SrAu2ZnGa (I-4m2, No. 119), Cd_Ga, 1 out of 5 by r2SCAN meta-GGA -> unit cell dimension a 4.372 Å, cell length c 11.43 Å, average nearest-neighbor distance at the 4-coordinate dopant site 2.768 Å, volume change per atom 1.231 %
AgAlO2 (Pna21, No. 33), Ni_Al, 1 out of 8 by r2SCAN meta-GGA -> unit cell dimension a 5.408 Å, b lattice parameter 6.981 Å, cell length c 5.427 Å, average nearest-neighbor distance at the 4-coordinate dopant site 1.848 Å, volume change per atom 0.612 %
Ru2IrCuAl2 (P4/mmm), Au substituting for Ru, 1 in 8 by r2SCAN meta-GGA -> unit cell dimension a 2.976 Å, cell length c 8.993 Å, average nearest-neighbor distance at the 8-coordinate dopant site 2.628 Å, volume change per atom 1.096 %
LaBSiO5 stillwellite (P31, No. 144) by r2SCAN meta-GGA -> unit cell dimension a 6.846 Å, cell length c 6.801 Å; vs lab value: a = 6.815, c = 6.758 Å (diffraction)
CaTiO3 (Imma, No. 74) by HSE06 hybrid DFT -> unit cell dimension a 5.412 Å, b lattice parameter 7.589 Å, cell length c 5.414 Å
Fe6CoSi (P4/mmm, No. 123), Al_Si, 1 out of 4 by DFT (PBEsol) -> unit cell dimension a 3.945 Å, cell length c 5.590 Å, average nearest-neighbor distance at the 8-coordinate dopant site 2.452 Å, volume change per atom 0.872 %
CaAl2Te4 (I422, No. 97) by HSE06 hybrid DFT -> unit cell dimension a 8.147 Å, cell length c 6.677 Å, D_calc 4.529 g/cm³, nearest-neighbor distance averaged over all atoms 2.742 Å, shortest interatomic distance 2.626 Å
Fe4Pd5 (I4/mmm, No. 139) by DFT (PBEsol) -> unit cell dimension a 7.968 Å, cell length c 3.795 Å, D_calc 10.41 g/cm³, nearest-neighbor distance averaged over all atoms 2.590 Å, shortest interatomic distance 2.527 Å